DFT results

| Compound | Space group | Method | Mean atomic volume [Å³ per atom] | lab value |
|---|---|---|---|---|
| rhombohedral CsNi₃In₄ | R3̄m | r2SCAN+rVV10 | 23.0 | - |
| KTaN2 | I-42d | DFT (r2SCAN) | 18.4 | - |
| rhombohedral WBSe₃ | R3m | HSE06+D3 | 17.5 | - |
| hexagonal Ba₃Ca₄H₁₂Cl₂ | P6̄ | DFT (r2SCAN) | 15.9 | - |
| HfGe2O6 | C2/c | hybrid DFT (HSE06) | 14.1 | - |
| orthorhombic LaSmAl₂O₆ | Pmn2₁ | DFT (r2SCAN) | 10.7 | - |
| rhombohedral V₆MoSe₁₁S₃ | R3 | r2SCAN+D4 | 20.1 | - |
| triclinic Cd₂₇Be₆Ga₂S₃₅ | P1 | HSEsol | 22.2 | - |
| hexagonal BaTa₂O₆ | P6₃/mcm | DFT (r2SCAN) | 15.6 | - |
| monoclinic AgRu(SO₄)₂ | C2/m | DFT (r2SCAN) | 12.7 | - |
| hexagonal ScPd₃ | P6₃/mmc | DFT (r2SCAN) | 15.8 | ScPd3 (Pm-3m): volume = 15.79 Å³/atom (diffraction) |
| tetragonal Pb₃O₄ | P4̄2₁c | DFT (r2SCAN) | 19.0 | Pb3O4 (Pbam): volume = 18.19 Å³/atom (180 K, diffraction) |